First-principles data

r2SCAN meta-GGA gives SrCa₃Pt₂Pd in R3m, rhombohedral (ordered R3m structure with 50% unlike-atom pairs) a volume of 25.0 Å^3/atom.

DFT (PBEsol) gives NiIr2Si2 in P-3m1 a volume of 13.3 Å^3/atom.

DFT (PBEsol) predicts that Fe14CoNi in I4/mmm (+2% biaxial strain in the (001) plane) has a volume of 11.2 Å^3/atom.

SOGGA11 predicts that CoNi₅ in P2/m, monoclinic has a volume of 11.7 Å^3/atom.

r2SCAN meta-GGA predicts that orthorhombic LaInO3 in Pnma has a volume of 14.1 Å^3/atom. In the lab, it shows a volume of 13.97 Å³/atom (295 K, diffraction).

r2SCAN+rVV10 predicts that Ti₄MoWNi₂ in P4/mmm, tetragonal has a volume of 14.5 Å^3/atom.

GFN1-xTB (tight binding) predicts that NbSSe in R3m, rhombohedral (remark: doubtful: it relaxed to a cell whose proportions differ from the given one's by over 8%) has a volume of 16.8 Å^3/atom.

DFT (PBEsol) predicts that TaNbCN in R3̄m, rhombohedral (uniaxial strain ε = +1.2% along [0001]) has a volume of 10.9 Å^3/atom.

r2SCAN meta-GGA gives BaFeRhO₆ in P312, trigonal (remark: doubtful) a volume of 14.2 Å^3/atom.

DFT (PBEsol) predicts that Sc4C in Cmce has a volume of 19.8 Å^3/atom.

r2SCAN+SOC gives Ti2TaSn in P42/mmc (+1% biaxial strain in the (001) plane) a volume of 18.3 Å^3/atom.

DFT (PBEsol) gives CrAs in I41md a volume of 13.8 Å^3/atom. When CrAs (Pnma) is measured, the volume is 15.57 Å³/atom (diffraction).

LAK predicts that Y6In2O in Fm-3m has a volume of 26.5 Å^3/atom.

Stillinger-Weber (force field) gives Cd₂ZnS₂Se in P3m1, trigonal (at 6 GPa) a volume of 22.1 Å^3/atom.

DFT-LDA predicts that In₃AlNP₃ in Amm2, orthorhombic has a volume of 20.9 Å^3/atom.

HSE06 hybrid DFT gives RaSrSTe in Cm, monoclinic a volume of 36.9 Å^3/atom.